Computed values

formula	space group	system	lab value	theory	remark	volume [Å³ per atom]
InGaAl₂N₄	#8	biaxially strained by +1.6% in the (001) plane	-	PBE	-	12.4
trigonal CaRe<sub>2</sub>PAs	P3m1	at 4 GPa	-	PBE	-	18.8
hexagonal lanthanum(III) oxide	-	-3% biaxial strain in the (0001) plane	unstrained La2O3 (Ia-3): volume = 18.62 Å³/atom (diffraction)	PBEsol	-	15.6
monoclinic Li<sub>4</sub>H<sub>3</sub>O<sub>3</sub>I	P2<sub>1</sub>/m	-	-	PW91	-	13.9
Ga3N2As	P63mc	-	-	PBEsol	-	14.6
Al4TeSe2S	P3	+1% biaxial strain in the (0001) plane	-	PBE+D3(BJ)	-	25.6
NiCuAl2	P4/mmm	-	-	MACE-MPA-0 (machine-learned potential)	-	12.5
Ag3Cu3AlSn	Pm	+1.2% biaxial strain in the (001) plane	-	PBE	-	16.2
orthorhombic CuCrTiSe<sub>4</sub>	Ima2	-	-	MACE-MPA-0 (machine-learned potential)	doubtful	20.7
eta-AuSn4	Ccce	-2.25% biaxial strain in the (001) plane	unstrained AuSn4 (Aea2): volume = 24.84 Å³/atom (diffraction)	PET-OMAD-S (machine-learned potential)	-	24.3
trigonal Mg<sub>2</sub>Cd<sub>4</sub>S<sub>3</sub>Se<sub>3</sub>	P3m1	at 2 GPa	-	r2SCAN	-	25.4
rhombohedral silver bismuth sulphide (AgBiS<sub>2</sub>)	R-3m	+2.4% uniaxial strain along [11-20]	unstrained AgBiS2 (P-3m1): volume = 22.79 Å³/atom (diffraction)	PBEsol	-	21.3
tetragonal TaSbV<sub>2</sub>O<sub>10</sub>	P4	-0.8% biaxial strain in the (001) plane	-	PBEsol	-	12.5
La2LuAl3Se9	Cmmm	at 6 GPa	-	PBE	-	22.4
CuZr	Cm	-	-	PBE	-	17.6
CdIn2SnO6	P-6m2	-	-	r2SCAN+rVV10	-	13.6
orthorhombic Fe<sub>2</sub>Co<sub>3</sub>Pt	Cmmm	+0.8% biaxial strain in the (100) plane	-	PET-OMat-S (machine-learned potential)	-	12.3
PbZnSe2	P-6m2	-	-	r2SCAN+rVV10	-	30.7
tetragonal Na<sub>2</sub>BaNBr	P4/mmm	+3% biaxial strain in the (110) plane	-	PBEsol	-	25.9
CsCl-type LiPd	Pm-3m	-	volume = 13.19 Å³/atom (diffraction)	r2SCAN	-	13.1
In2Al2SbAs3	R3m	-	-	LDA	-	26.3
tetragonal Pb<sub>3</sub>Zr<sub>2</sub>Te<sub>7</sub>	I4/mmm	-	-	PBE	-	34.9
beta-mercury(II) sulfide	-	-	volume = 25.05 Å³/atom (diffraction)	PBEsol+D3(BJ)	-	25.2
tetragonal strontium zincate (SrZnO<sub>2</sub>)	P4/mmm	-	SrZnO2 (Pnma): volume = 13.90 Å³/atom (diffraction)	PBEsol	-	13.7
monoclinic ordered InP<sub>0.2</sub>As<sub>0.8</sub>	Cm	-	-	PET-OMat-S (machine-learned potential)	-	29.0
monoclinic Ti<sub>2</sub>IrNiSi<sub>2</sub>	P2<sub>1</sub>/m	-1.5% uniaxial strain along [001]	-	r2SCAN	-	13.7
Nb3CN2	C2/m	+2.4% uniaxial strain along [001]	-	PBE	-	11.1
hexagonal close-packed zinc metal	-	-	volume = 15.21 Å³/atom (diffraction)	vdW-DF-cx	-	13.8
tetragonal Ca<sub>2</sub>TiPbO<sub>6</sub>	P4/mmm	-	-	PBE	-	13.7
monoclinic In<sub>2</sub>GaAlP<sub>4</sub>	Pm	-	-	PET-OMat-S (machine-learned potential)	-	23.5
monoclinic Co<sub>3</sub>Ni<sub>2</sub>Si<sub>10</sub>	C2/m	+2% uniaxial strain along [010]	-	MACE-MPA-0 (machine-learned potential)	-	13.2
monoclinic Hf<sub>2</sub>ZrTiO<sub>8</sub>	P2	-	-	r2SCAN	-	13.4